Calculated properties

When CaBiS2Br [C2/m] (+3% biaxial strain in the (010) plane) is calculated with r2SCAN, the static permittivity is 17.6.
We ran r2SCAN+D3(BJ) on ZnCdAl2Cl8 [P1] and found that its mean electron mass is 0.76 m_e.
In the lab, Zr2Ga (I4/mcm) shows a formation enthalpy of -160.2 kJ/mol, or -0.5535 eV/atom (powder, high-temperature direct synthesis calorimetry). We ran PET-OMAD-S (machine-learned potential) on Zr2Ga [I4/mmm] and found that its energy of formation is -0.39 eV/atom.
When Co3PdC [Pm-3m] is calculated with rSCAN, the net moment is 1.11 μB/atom.
We ran SCAN+rVV10 on CaLu2AlO [P4/mmm] (cell parameters taken from CaY2AlO) and found that its density of states within about 0.2 eV of the Fermi level is 0.495 states/eV per atom.
We ran HSE06 on CdPbF6 [R-3] (remark: doubtful: it relaxed to a cell whose proportions differ from the given one's by over 8%) and found that its energy of formation is -2.12 eV/atom.
When Ti2PtRuSi2 [Pmn2_1] is calculated with MACE-MPA-0 (machine-learned potential) (remark: without LO-TO splitting), the top optical phonon is 394 cm-1.
When B2NP [P3m1] (+1% equibiaxial strain in (10-10)) is calculated with PBEsol, the energy relative to the unstrained cell is 3.058 meV/atom and the mean in-plane stress, positive in tension is 5.756 GPa.